* CsNa2CuO2 (I4/mmm): LDA calculated minimum direct band gap 2.132 eV
* Y3ZnAlIn (I4/mmm): LDA density of states N(E) averaged over approximately EF ± 0.4 eV 0.630 states/eV per atom
* Sc2Co3Ga (R-3m, rhombohedral): LDA average volume per atom 13 Å^3/atom
* BaAs (P-62m): WC calculated minimum direct band gap 0.378 eV
* SrCa2Zn (P4/mmm): HSE06 lowest q = 0 optical phonon frequency ν_opt (minus sign if imaginary) 56.35 cm⁻¹
* La3LuNa4O4 (I4mm, tetragonal): PBEsol average volume per atom 27 Å^3/atom
* Mg2La2Pd (I4/mmm), -1.5% biaxial strain in the (001) plane: HSE06 (remark: without LO-TO splitting) maximum zone-center phonon frequency (no LO-TO splitting) 225 cm⁻¹
* ordered In0.25Al0.75Sb0.5As0.5 (Amm2, orthorhombic): HSE06 lowest q = 0 optical phonon frequency ν_opt (minus sign if imaginary) 43.56 cm⁻¹
* HfSe3 (hafnium triselenide) (P2_1/m, monoclinic): HSE06+D3(BJ) calculated minimum direct band gap 1.015 eV
* CrSi2 (chromium disilicide) (Fddd, orthorhombic), +1% biaxial strain in the (001) plane: PET-OMat-S (machine-learned potential) (remark: without LO-TO splitting) maximum zone-center phonon frequency (no LO-TO splitting) 491 cm⁻¹ [experimental value: CrSi2 (P6222): highest zone-centre phonon = 456 cm⁻¹ (the highest Raman-active mode, at 295 K, by Raman spectroscopy, on a single crystal)]
* CdB2GeO6 (R-3, rhombohedral): GAM (remark: doubtful) hole conductivity effective mass (directional harmonic mean) 1.851 m_0
* ordered CuSn0.5Si0.5As2 (I-42m, tetragonal): PET-OMAD-S (machine-learned potential) average volume per atom 22 Å^3/atom
* Ta3Ga2B2 (Immm): vdW-DF-cx density of states N(E) averaged over approximately EF ± 0.4 eV 0.351 states/eV per atom
* GaAl3N3P (Amm2): PET-OMat-S (machine-learned potential) (remark: without LO-TO splitting) maximum zone-center phonon frequency (no LO-TO splitting) 584 cm⁻¹
* LaTlO3 (P63/mmc), on the lattice of LaInO3: r2SCAN+D3(BJ) calculated minimum direct band gap 2.137 eV
* IrRhZnSn (F-43m, cubic): AM05 density of states N(E) averaged over approximately EF ± 0.2 eV 0.542 states/eV per atom, average band velocity magnitude at EF 3.976 10⁵ m/s
* BaPtSeO6 (P312): MS1 E_f -1.3 eV per atom
* Rb2RuClBr5 (I4mm): PBEsol density of states N(E) averaged over approximately EF ± 0.2 eV 0.610 states/eV per atom, spin polarization around the Fermi energy -99.71 %, G_Hill 6.68 GPa, Young's modulus (Voigt–Reuss–Hill average) 17.30 GPa, elastic stiffness coefficient c11 24.46 GPa, elastic stiffness coefficient c12 6.84 GPa
* LaNiGe2Sn (I4mm, tetragonal): PBEsol E_f -0.6 eV per atom
* ordered KAl0.5Ga0.5Se2 (I-4, tetragonal): r2SCAN static dielectric constant κ 9
* HgZn5S3Se3 (P3m1, trigonal): Stillinger-Weber (force field) elastic stiffness coefficient c44 27.59 GPa, ν_VRH 0.328, longitudinal sound velocity vl (polycrystalline) 4.630 km/s, isotropic aggregate VS 2.343 km/s, Debye temperature (elastic) 278.3 K
* Sb2O3 (P21/c), -1.2% biaxial strain in the (010) plane: rVV10 (remark: without LO-TO splitting) maximum zone-center phonon frequency (no LO-TO splitting) 583 cm⁻¹ [experimental value: unstrained Sb2O3 (Pccn): highest zone-centre phonon = 683.3 cm⁻¹ (powder, Raman)]
* TiAgGa (Amm2, orthorhombic): HSE03 calculated energy gap 0.0 eV
* V6C3N (R3, rhombohedral): HSE06 density of states N(E) averaged over approximately EF ± 0.2 eV 0.485 states/eV per atom
* Fe7Al2 (P-3m1, trigonal): r2SCAN+rVV10 density of states N(E) averaged over approximately EF ± 0.2 eV 0.499 states/eV per atom, spin polarization around the Fermi energy -40.91 %, maximum site-projected spin moment 2.603 μ_B
* Sn2SiGe3 (Imm2, orthorhombic): SOGGA11 density of states N(E) averaged over approximately EF ± 0.2 eV 0.131 states/eV per atom
* Li3TaSSe3 (R3m, rhombohedral): LDA calculated energy gap 2.6 eV
* CaRhNiSi2 (I-4m2, tetragonal): vdW-DF3-opt2 average volume per atom 16 Å^3/atom
* ordered Sn0.5Ge0.2Si0.3 (Imm2, orthorhombic), -0.8% biaxial strain in the (100) plane: SCAN density of states N(E) averaged over approximately EF ± 0.2 eV 0.091 states/eV per atom
* Ti2IrNiCu2Al2 (P-4m2, tetragonal): BLYP density of states N(E) averaged over approximately EF ± 0.2 eV 0.661 states/eV per atom
* ordered ZnS0.25Se0.75 (P3m1, trigonal), -1% biaxial strain in the (0001) plane: r2SCAN strain along the (0001) plane normal 0.587 %
* AgCuAl2O4 (P-6m2, hexagonal), -3.6% biaxial strain in the (0001) plane, other dimensions held: LDA (VWN) calculated energy gap 1.2 eV